First-principles data

We ran PBE+D3(BJ) on WMoS2Se2 (Cm) (remark: doubtful) and found that its conduction-band effective mass is 0.60 m₀.

We ran DFT-LDA on MgV$_{2}$O$_{6}$ (C2/m, #12) and found that its formation energy per atom is -2.80 eV/atom. In experiments on MgV2O6 (C2/m), the formation enthalpy is -2202 kJ/mol (298 K).

When the (100) surface plane of YTiGe (P4/nmm, #129) (8.0 Å thick film) is calculated with revPBE, the work function is 2.74 eV.

We ran DFT (PBEsol) on Sn$_{2}$KAsBr$_{2}$(11-20) surface (#187) (6.3-Å-thick slab) and found that its computed E$_{gap}$ is 0.22 eV.

When reidite (ZrSiO$_{4}$) is calculated with PET-OMAD-S+D3(BJ) (machine-learned potential), the V/N is 9.6 Å³/atom. Experimentally, it has a volume of 10.09 Å³/atom (diffraction).

We ran vdW-DF-cx on TaZrTe2S2 (P2/m) and found that its computed E$_{gap}$ is 0.00 eV.

We ran r2SCAN meta-GGA on the (110) surface plane of TiCoCuAl (Pmm2, #25) (6.5 Å thick film) and found that its γ$_{surf}$ is 1.62 J m⁻².

We ran PET-OMAD-S+D3(BJ) (machine-learned potential) on a 2D slab of SnBeS$_{2}$ (Cm, #8) (1 monolayer) and found that its cleavage energy is 0.60 J m⁻².

When Ti$_{2}$VCN$_{2}$ (P$\bar{3}$m1, #164) is calculated with PET-OMAD-S (machine-learned potential) (remark: without LO-TO splitting), the highest optical phonon frequency at Γ is 684 cm⁻¹.

We ran HSE06 hybrid DFT on a 2D slab of Sb$_{2}$Se$_{2}$Te (R3m, #160) (N = 2 layers) (remark: doubtful) and found that its EA is 5.11 eV.

We ran PBE+D3(BJ) on the (010) surface of Mg2ZnO3 (C2/m) (13.6 Å film) (remark: doubtful: it includes the strain energy of another functional's geometry) and found that its γ$_{surf}$ is 2.31 J m⁻².

When the (110) surface plane of rock-salt PbS (10.6 Å thick film) is calculated with DFT (PBEsol), the work function is 4.16 eV. In the lab, PbS (Fm-3m) shows a work function of 4.8 eV.

When the (11-20) surface of CaCdGeP2 (P63mc) (4.0 Å film) is calculated with DFT (PBEsol), the average nearest-neighbor distance ⟨d$_{NN}$⟩ is 2.435 Å, the film thickness measured between the outermost atomic centers is 2.467 Å and the shortest interatomic distance d$_{min}$ is 2.260 Å.

We ran AM05 on a neutral Cs interstitial ($\mathrm{Cs_{i}}$) in cubic CsHgCl$_{3}$ (Pm$\bar{3}$m, #221) (simulation box of 40 atoms) and found that its computed widest gap in the density of states around E$_{F}$ is 0.369 eV and its computed energy gap between occupied and unoccupied states is 0.000 eV.

When Ta$_{3}$HfTi$_{4}$Si$_{8}$ (Pmm2, #25) is calculated with PET-OMat-S (machine-learned potential), the maximum zone-centre vibrational frequency of the computational cell is 403.0 cm⁻¹.

When the (0001) surface plane of WRh$_{3}$ (P6$_{3}$/mmc, #194) (8.8 Å thick film) is calculated with DFT (PBE), the work function is 5.23 eV.

When a 2D slab of TaSnSe$_{4}$ (P2/m, #10) (N = 2 layers) is calculated with DFT-LDA, the work function is 5.48 eV.

When Se substituting for S (5-fold site) in covellite CuS (P63/mmc) (1 in 18) is calculated with DFT (PBEsol), the unit-cell edge length a is 3.760 Å, the unit cell dimension c is 16.23 Å, the mean distance between the dopant and its 5 nearest neighbours is 2.328 Å and the ΔV/V (per-atom volumes) is 1.120 %.

When CoCu2 (I4/mmm) is calculated with MACE-MPA-0 (machine-learned potential), the V/N is 11.6 Å³/atom.

We ran RPBE+D3 on BAl$_{3}$N$_{4}$ (Cm, #8) (remark: doubtful: it includes the strain energy of another functional's geometry) and found that its formation energy per atom is -1.06 eV/atom.

When an O dopant on a N site (ON) (site 4 of 5) in Sc$_{2}$In$_{2}$GaN$_{5}$ (Cm, #8) (1 out of 15) is calculated with DFT (PBEsol), the substitution energy E$_{sub}$ is -1.80 eV.

We ran PBE+D3(BJ) on SnSiO4 (Cmmm) and found that its computed E$_{gap}$ is 2.11 eV.

When the (010) surface plane of Zn$_{6}$SSe$_{5}$ (Cm, #8) (6.0 Å thick film) is calculated with DFT (PBE), the γ$_{surf}$ is 0.34 J m⁻².

We ran r2SCAN+D3(BJ) on a 2D slab of BiSbSeTe$_{2}$ (P2/m, #10) (N = 2 layers) and found that its EA is 4.44 eV.

When the (110) surface of TiGeSi (Fdd2) (6.4 Å film) is calculated with DFT (PBEsol), the work function is 4.29 eV.

When Si3GeC2O4 (C2) is calculated with r2SCAN+D3(BJ), the V/N is 10.8 Å³/atom.

We ran vdW-DF-cx on a neutral Si-on-Sn antisite in Sn2GeSi5 (Cmm2) (32-atom cell, from the pure elements) (remark: doubtful: it includes the strain energy of another functional's geometry) and found that its formation energy is -0.32 eV.

When NaLiBi$_{2}$O$_{6}$ (R32, #155) is calculated with AM05, the formation energy per atom is -1.02 eV/atom.

We ran HSE06@PBE on the (010) surface plane of Mg$_{3}$Cd$_{2}$O$_{5}$ (Immm, #71) (8.9 Å thick film) and found that its EA is 3.14 eV.

We ran DFT (PBEsol) on the (11-20) surface of CdMnTe2 (P3m1) (9.0 Å film) (remark: not the ground state) and found that its EA is 4.38 eV.

We ran DFT-LDA on the (100) surface plane of ZrTiGe$_{2}$Si$_{2}$ (C2, #5) (8.7 Å thick film) and found that its work function is 4.28 eV.

When the (100) surface plane of ZrTiSi$_{2}$ (P2$_{1}$/m, #11) (15.4 Å thick film) is calculated with r2SCAN meta-GGA, the near-Fermi-level density of states (DOS, window half-width ≈ 0.2 eV) is 0.458 states/eV per atom.